Calculated properties

MgSrBaAsP [Cmc2$_1$, no. 36] by r²SCAN+rVV10 → energy of formation -1.28 eV per atom
PbFCl-type ZrOS by DFT-r2SCAN → energy of formation -2.77 eV per atom
ZnCa$_2$Si$_2$O$_7$ [P$\bar{4}$2$_1$m, no. 113] by DFT-r2SCAN → energy of formation -3.00 eV per atom
Y$_2$SiO$_5$ [Pnma, no. 62] by DFT-r2SCAN → energy of formation -3.58 eV per atom [lab value: Y2SiO5 (C2/c): formation enthalpy = -2868 kJ/mol (high-temperature drop solution calorimetry)]
Ti$_2$Zr$_3$Pb$_5$O$_{15}$ [Cmm2, no. 35] by DFT-r2SCAN → energy of formation -2.63 eV per atom
ScCu$_3$Ba$_4$O$_9$ [Pm$\bar{3}$n, no. 223] by DFT-r2SCAN → energy of formation -2.28 eV per atom
ZrHfSi$_2$O$_8$ [I$\bar{4}$m2, no. 119] by DFT-r2SCAN → energy of formation -3.44 eV per atom
La3BiO7 [Cmcm] by DFT-r2SCAN → energy of formation -2.92 eV per atom
ZnNi2O4 [I41/a] by r²SCAN+U → energy of formation -1.22 eV per atom
Chevrel-phase Mo$_6$LaS$_8$ by DFT-r2SCAN → energy of formation -1.12 eV per atom
Al$_5$CoSc [P4/mmm, no. 123] by DFT-r2SCAN → energy of formation -0.48 eV per atom
Li2MnSiO4 [Pmn21] by r²SCAN+U → energy of formation -2.63 eV per atom
Mn$_3$Sr$_4$O$_8$Cl$_2$ [I4/mmm, no. 139] by r²SCAN+U+rVV10 → energy of formation -2.66 eV per atom
Ruddlesden-Popper CdRb$_2$Cl$_4$ by r²SCAN+rVV10 → energy of formation -1.95 eV per atom
Sr$_2$H$_3$I [P$\bar{3}$m1, no. 164] by DFT-r2SCAN → energy of formation -1.01 eV per atom
BiGaS3 [Ama2] by r²SCAN+rVV10 → energy of formation -0.59 eV per atom
ZnAlF5 [Immm] by DFT-r2SCAN → energy of formation -3.28 eV per atom
Ni$_2$Sr$_3$O$_5$ [Immm, no. 71] by r²SCAN+U → energy of formation -2.23 eV per atom
Pd$_3$Rb$_2$S$_4$ [Fmmm, no. 69] by DFT-r2SCAN → energy of formation -0.86 eV per atom
BeCdO$_2$ [I$\bar{4}$2d, no. 122] by DFT-r2SCAN → energy of formation -2.01 eV per atom
Nb$_5$N$_6$ [P6$_3$/mcm, no. 193] by DFT-r2SCAN → energy of formation -1.28 eV per atom
AlGaLa$_2$O$_6$ [C2/m, no. 12] by DFT-r2SCAN → energy of formation -3.29 eV per atom
CdEu$_2$As$_2$ [Cmc2$_1$, no. 36] by r²SCAN+rVV10 → energy of formation -1.16 eV per atom
PdNa$_2$Se$_2$ [Cmc2$_1$, no. 36] by DFT-r2SCAN → energy of formation -0.95 eV per atom
BaAgBiTe3 [P21/m] by r²SCAN+rVV10 → energy of formation -0.84 eV per atom
Sb$_2$Se$_2$S [R$\bar{3}$m, no. 166] by r²SCAN+rVV10 → energy of formation -0.28 eV per atom
ErSeI [Pmmn, no. 59] by r²SCAN+rVV10 → energy of formation -1.94 eV per atom
Sn$_2$CaS$_3$ [P$\bar{3}$m1, no. 164] by DFT-r2SCAN → energy of formation -1.04 eV per atom
Cs$_2$H$_2$P$_2$O$_7$ [C2/c, no. 15] by DFT-r2SCAN → energy of formation -2.15 eV per atom
NbPbS$_2$ [P6$_3$/mmc, no. 194] by DFT-r2SCAN → energy of formation -1.05 eV per atom
GaMo4S8 [F-43m] by DFT-r2SCAN → energy of formation -0.93 eV per atom
AlFeCa$_2$AsO$_3$ [P4/nmm, no. 129] by DFT-r2SCAN → energy of formation -2.46 eV per atom